First-principles data

Task: estimate the TM result for rhombohedral NaSc2BiO6 (R3).
Answer: volume 12.9 Å³/atom

Task: estimate the SevenNet-0 (machine-learned potential) result for Ge4As3P (I4mm).
Answer: volume 20.8 Å³/atom

Task: estimate the HISS result for V6IrGa (Pm-3).
Answer: volume 13.1 Å³/atom

Task: estimate the rev-vdW-DF2 result for trigonal AlAsSiS (P3m1).
Answer: volume 22.7 Å³/atom

Task: estimate the DFT (PBEsol) result for tetragonal AuPd4 (I4/mmm).
Answer: volume 15.1 Å³/atom

Q: What does PET-MAD-S 1.6 (machine-learned potential) give for Na2YBiTe3Se (Pm)?
A: The volume is 31.0 Å³/atom.

Q: What does HSE06 hybrid DFT give for rhombohedral AlZrCN (R3m)?
A: The volume is 10.9 Å³/atom.

Q: What does r2SCAN meta-GGA give for orthorhombic BaLa2Zn2 (Cmmm)?
A: The volume is 33.5 Å³/atom.

Task: estimate the r²SCAN+SOC result for tetragonal PtCdAg2 (P4mm).
Answer: volume 17.2 Å³/atom

Q: What does HSE06 hybrid DFT give for cubic Sr2RuTlO6 (Fm-3m) (remark: not the ground state)?
A: The volume is 13.7 Å³/atom.

Task: estimate the DFT (PBEsol) result for orthorhombic WMoRhAg (Pmmm).
Answer: volume 15.0 Å³/atom

Experimentally, TiAgF6 (P-1) has a volume of 14.10 Å³/atom (diffraction).
Task: estimate the DFT (PBEsol) result for triclinic TiAgF6 (P-1).
Answer: volume 14.6 Å³/atom

Task: estimate the PET-MAD-S 1.6 (machine-learned potential) result for monoclinic SbAsV2O8 (P2).
Answer: volume 16.1 Å³/atom

Task: estimate the DFT-LDA result for TaW2Ru (F-43m).
Answer: volume 15.2 Å³/atom

Q: What does r2SCAN meta-GGA give for orthorhombic Lu3InGaN5 (Imm2)?
A: The volume is 12.5 Å³/atom.

Q: What does HSE06 hybrid DFT give for monoclinic La2MgScNi4Ga4 (C2/m)?
A: The volume is 18.4 Å³/atom.

Q: What does SOGGA give for orthorhombic In4NAs3 (Pmm2)?
A: The volume is 24.1 Å³/atom.

Q: What does mBEEF give for rhombohedral Mg3Cu3Ge (R-3m)?
A: The volume is 16.3 Å³/atom.

Measurements on NbTe4 (P4/mcc) find a volume of 27.67 Å³/atom (diffraction).
Q: What does optPBE-vdW give for tetragonal NbTe4 (P4/mcc)?
A: The volume is 30.7 Å³/atom.

Q: What does optPBE-vdW give for orthorhombic Pb3SnS2Se2 (Cmmm) (at 2 GPa)?
A: The volume is 27.4 Å³/atom.

Q: What does WC give for Ag2AlIn (R3m)?
A: The volume is 19.7 Å³/atom.

Task: estimate the DFT (PBEsol) result for monoclinic La3YO8 (Cm).
Answer: volume 14.5 Å³/atom

Q: What does SevenNet-l3i5 (machine-learned potential) give for trigonal NaScCdCl6 (P3)?
A: The volume is 23.2 Å³/atom.

Task: estimate the PET-OMat-S (machine-learned potential) result for tetragonal AuGaSe2 (I-42d).
Answer: volume 25.6 Å³/atom